LiLa4AuO8 [Cmmm], +3% uniaxial strain along [001] by HSE06@PBE -> theoretical E_gap 3.38 eV
barium disulfide (BaS2) [C2/c] by GW (G₀W₀@PBE) -> theoretical E_gap 3.21 eV [expt.: BaS2 (C2/c): band gap 2.7 eV (film, 295 K, optical transmission)]
PdTe [R-3m], on the lattice of PtTe by rev-vdW-DF2 -> theoretical E_gap 0.00 eV [expt.: unstrained PdTe (NiAs type, P63/mmc): band gap 0 eV (a metal, no gap)]
tin dibromide (SnBr2) [Pnma], -3.6% biaxial (001) strain at constant perpendicular cell length by HSE06@PBE -> theoretical E_gap 2.95 eV [expt.: unstrained SnBr2 (Pnma): band gap 3.4 eV]
Ti5ZrN6 [P-3m1] by DFT (PBE) -> theoretical E_gap 0.00 eV
CoPdNi2Si8 [Cm], +0.8% (001) biaxial strain by rev-vdW-DF2 -> theoretical E_gap 0.00 eV
beta-trisilicon tetranitride, initial structure: P63 by DFT (LDA) -> theoretical E_gap 4.06 eV [expt.: Si3N4 (amorphous): band gap 5.0 eV (stoichiometric)]
ordered Ge0.1Si0.9 [R3m], ε_[0001] = -1.6%, uniaxial by DFT (PBEsol) -> theoretical E_gap 0.29 eV